First-principles data

Calculations on SnGeSSe (space group R3m) with PET-OMAD-S (machine-learned potential) yield a Hill-averaged shear modulus G$_{H}$ of 25.29 GPa, an E$_{Hill}$ of 64.04 GPa, a stiffness matrix element C11 of 90.34 GPa, a stiffness matrix element C12 of 26.41 GPa, a stiffness matrix element C13 of 33.63 GPa and a stiffness matrix element C33 of 53.30 GPa.

Calculations on LiCuCl$_{2}$ (space group P3m1) with PET-OMAD-S (machine-learned potential) yield a bulk modulus of 40 GPa.

With r2SCAN, we obtain for Si substituting for Al in ScAlN2 (space group R-3m) (1 in 8) a lattice parameter a of 3.013 angstrom, a unit-cell parameter c of 29.77 angstrom, a ⟨d$_{NN}$⟩ (dopant site, 6-fold coordination) of 2.002 angstrom and a ΔV$_{atom}$/V$_{atom}$ of -0.953 %.

With r2SCAN, we obtain for a neutral O interstitial in L10 PdPt (space group P4/mmm) (32-atom cell) a maximum host-atom displacement Δr$_{max}$ of 0.285 angstrom.

Calculations on PtPd$_{5}$Si$_{3}$ (space group Amm2) with PBEsol yield a minimum optical phonon frequency ω$_{min}$ at the Γ point (imaginary modes negative) of 50.85 cm-1.

With LDA, we obtain for the (11$\bar{2}$0) surface of PtCoO$_{2}$ (space group R$\bar{3}$m) (8.4 Å thick film) an electronic density of states near the Fermi level (within about 0.2 eV) of 0.708 states/eV per atom, a spin polarization ratio near the Fermi energy of -23.29 % and a max. atomic spin moment m$_{s}$ of 1.697 μB.

With HSE06@PBE, we obtain for the (0 1 0) surface of InGaAlP$_{3}$ (space group Cm) (6.0 Å thick film) an electron affinity χ of 4.57 eV.

With PET-MAD-S 1.6 (machine-learned potential), we obtain for wurtzite BN a volume per atom of 5.9 A^3/atom. When BN (F-43m) is measured, the volume is 5.91 Å³/atom (diffraction).

Calculations on the (1 1 0) surface of B2 RuAl (10.6 Å thick film) with PBEsol yield an electronic density of states near the Fermi level (within about 0.2 eV) of 0.988 states/eV per atom.

Calculations on the (100) surface of W4Mo (space group C2/m) (12.9 Å film) with LDA yield a vacuum work function of 4.13 eV.

Calculations on a neutral vacancy on the B sublattice in GaBP$_{2}$ (space group P3m1) (36-site supercell, all Δμ = 0 relative to the elemental phases) with LDA (remark: doubtful: it includes the strain energy of another functional's geometry) yield a defect formation enthalpy ΔH$_{f}$ of 0.58 eV.

Calculations on the (1 1 0) surface of stishovite (SiO$_{2}$) (space group P4$_{2}$/mnm) (5.9 Å thick film) with HSE06@PBE yield an ionization potential of 9.47 eV. In experiments on SiO2 (amorphous), the ionisation energy is 9.4 eV.

With HSE06@PBE, we obtain for YInHf2O7 (space group C2) a computed electronic band gap of 5.05 eV.

Calculations on ordered MgSn$_{0.5}$Ge$_{0.5}$N$_{2}$ (space group Pc) with HSE06@PBE yield a computed width of the largest electronic gap close to E$_{F}$ of 2.814 eV and a computed E$_{gap}$ (HOMO-LUMO) of 2.814 eV.

With PBE+D3(BJ), we obtain for MgSn$_{2}$O$_{3}$ (space group Cmme) a volume per atom of 17.5 A^3/atom.

With PBEsol, we obtain for a neutral vacancy on the Al sublattice (site 2 of 4) in ordered Cd$_{0.5}$Zn$_{0.5}$Al$_{2}$O$_{4}$ (space group Cm) (simulation box of 28 atoms) a net spin magnetisation per cell of 3 μB and a max. atomic spin moment m$_{s}$ of 0.249 μB.

Calculations on substitutional Ga on the Hf site (site 1 of 2) in HfSeS (space group P3m1) (1-in-8 replacement) with r2SCAN+D3(BJ) (remark: doubtful) yield a net spin magnetisation per cell of 0.328 μB and a max. atomic spin moment m$_{s}$ of 0.065 μB.

Calculations on substitutional Si on the Al site (site 7 of 8) in ScHf$_{3}$Al$_{12}$ (space group P4mm) (1-in-24 replacement) with PBE yield a lattice parameter a of 3.997 angstrom, a unit-cell parameter c of 17.19 angstrom, a ⟨d$_{NN}$⟩ (dopant site, 12-fold coordination) of 2.921 angstrom and a ΔV$_{atom}$/V$_{atom}$ of -0.655 %.

With HSEsol, we obtain for substitutional Zr on the Sc site in Sc$_{2}$Ge$_{2}$S$_{5}$ (space group P$\bar{3}$m1) (1-in-8 replacement) (remark: doubtful: the moment doesn't fit the electron count, so bands are partly filled on this k-mesh) a computed width of the largest electronic gap close to E$_{F}$ of 1.176 eV, a computed E$_{gap}$ (HOMO-LUMO) of 0.000 eV, a net spin magnetisation per cell of 0.500 μB and a max. atomic spin moment m$_{s}$ of 0.155 μB.

Calculations on AlSb (space group F-43m) with PBEsol yield a volume per atom of 29.2 A^3/atom. In experiments on it, the volume is 28.86 Å³/atom (diffraction).

Calculations on the (1 0 0) surface of LiBiSeTe (space group Pmn2$_{1}$) (8.9 Å thick film) with optB88-vdW yield an electron affinity χ of 4.42 eV.

Calculations on Ga substituting for Ge (4-fold site) in SnGe4SiN8 (space group C2/m) (1 in 8) with PET-OMat-S (machine-learned potential) yield an energy of substitution of 0.26 eV.

Calculations on an atomically thin sheet of Hf$_{2}$ZrS$_{6}$ (space group P$\bar{3}$1m) (4 ML) with PBE yield a computed lowest direct band-gap energy E$_{dir}$ of 1.538 eV.

With rev-vdW-DF2, we obtain for an atomically thin sheet of C (space group R$\bar{3}$m) (1 monolayer) (remark: doubtful: differences from other cells or methods may come from unequal k-meshes, smearings or other settings; without LO-TO splitting) a top zone-centre optical mode of 1568 cm-1.